First-principles data

Hf$_4$O (space group #221) by HSE06 => density of states within about 0.2 eV of the Fermi energy 0.478 states/eV per atom
layered perovskite VSr$_2$O$_4$, biaxially strained by +1.6% in the (100) plane by mBEEF => density of states within about 0.2 eV of the Fermi energy 0.279 states/eV per atom, spin polarization near the Fermi level 99.83 %, maximum spin magnetic moment on a single atom 1.058 μB
hexagonal CdSe, -0.75% strain applied along the [11$\bar{2}$0] axis by LDA => mean atomic volume 27.5 Å3/atom [experimental value: unstrained CdSe (P63mc): volume = 28.05 Å³/atom (diffraction)]
InScN$_2$ (space group #156), -1.5% strain applied along the [1$\bar{1}$00] axis by r2SCANh => computed E$_{gap}$ 2.35 eV
K2Ag2ThS4 (space group C2/m) by PBEsol => lowest zone-center optical phonon frequency (negative if imaginary) 61.95 1/cm, direction-averaged optical dielectric constant 5.655, static refractive index n(0) averaged over directions 2.378
YSeCl (space group #216), in the unit cell of LaSeCl by rSCAN => computed E$_{gap}$ 2.86 eV
MnMgC2O6 (space group R-3) by HSE06 => crystal density 3.361 g/cm^3, average distance from each atom to its closest neighbor 1.455 Å, a-axis length 4.705 Å, unit-cell edge length c 15.41 Å, mean Mn-site bond distance (CN = 6) 2.212 Å
Sn$_2$Si$_3$ (space group #44), P = 3 GPa by rMS-RPBEl => density of states within about 0.2 eV of the Fermi energy 0.060 states/eV per atom
GaInTe$_3$ (space group #36) by r2SCAN+rVV10 => ΔH$_f$ -0.37 eV per atom
Mo$_2$TiTa (space group #12) by HSE06 => density of states within about 0.2 eV of the Fermi energy 0.838 states/eV per atom, average electron speed at the Fermi level 5.360 10⁵ m/s
ZnCu$_2$SiSeSTe$_2$ (space group #8) by HSE06 => computed E$_g$ (direct) 1.055 eV
InCa$_3$O (space group #221) by LDA+U => computed E$_{gap}$ 0.00 eV
RuC2 (space group Immm) by PBEsol => density of states within about 0.4 eV of the Fermi energy 0.311 states/eV per atom, polycrystalline shear modulus in the Voigt-Reuss-Hill approximation 173.3 GPa, E$_{VRH}$ 435.3 GPa, maximum phonon frequency at Γ (simulation cell) 1347 1/cm, Poisson's ratio (Hill) 0.256, aggregate compressional wave velocity V$_P$ 8.252 km/s
zinc blende ZnSe, +3% strain applied along the [001] axis by LDA (remark: doubtful) => total (electronic + ionic) dielectric constant 10.2 [experimental value: unstrained ZnSe (cubic, F-43m): static permittivity = 9.1 (300 K)]
TlCdCsCl$_6$ (space group #149) by PBEsol (remark: without LO-TO splitting) => highest-frequency Γ mode without LO–TO splitting 242 1/cm
Ta4Ge3Sn (space group R3m) by r²SCAN => mean atomic volume 19.4 Å3/atom
bridgmanite (MgSiO$_3$) by HSE06 => a-axis length 4.923 Å, b-axis length 6.888 Å, unit-cell edge length c 4.768 Å, crystal density 4.125 g/cm^3, average distance from each atom to its closest neighbor 1.831 Å [experimental value: a = 4.933, b = 6.902, c = 4.78 Å (298 K, diffraction, on the paper's own axes), density = 4.108 g/cm³ (orthorhombic perovskite)]
Au$_2$CaSr (space group #225) by PET-MAD-S 1.6 (machine-learned potential) => mean atomic volume 25.7 Å3/atom
CdSiBi2 (space group I-42d) by PBEsol => lowest zone-center optical phonon frequency (negative if imaginary) 11.75 1/cm
Ca3Al3Si2TaO14 (space group P321) by r²SCAN => ΔH$_f$ -3.30 eV per atom
RhPtScMg (space group #216) by optPBE-vdW (remark: doubtful) => density of states within about 0.2 eV of the Fermi energy 0.477 states/eV per atom
Mn$_2$ScSi$_2$ (space group #139) by r²SCAN => magnetic moment per atom 0.89 μB per atom
SrNiTeO6 (space group P312) by PBEsol => lowest zone-center optical phonon frequency (negative if imaginary) 123.8 1/cm
Ge2Si2C (space group R3m) by r²SCAN => ΔH$_f$ 0.37 eV per atom
GeSi$_2$ (space group #141), P = 1 GPa by GFN1-xTB (tight binding) => computed E$_{gap}$ 0.15 eV
CaRuO4 (space group I41/a), +0.5% biaxial strain in the (001) plane by r2SCAN+rVV10 => magnetic moment per atom 0.00 μB per atom
C (space group R-3m), +2.4% uniaxial strain along [0001] by SCAN+rVV10 => mean atomic volume 9.1 Å3/atom [experimental value: unstrained C (Fd-3m): volume = 5.67 Å³/atom (283 K, diffraction)]
ZnCd$_2$BeS$_4$ (space group #160) by SOGGA => m$_e$* 0.18 m_e
SrCaO2 (space group R-3m) by WC => m$_e$* 0.54 m_e
CoIrF6 (space group R-3, rhombohedral), at 3 GPa by PBEsol+SOC => magnetic moment per atom 0.42 μB per atom
AlCuNiHf (space group #44) by MACE-MPA-0 (machine-learned potential) => mean atomic volume 14.5 Å3/atom
Cs2Ca2Br5Cl (space group Amm2) by r²SCAN => mean separation ⟨d⟩ between bromine and its 2 closest neighbors 2.875 Å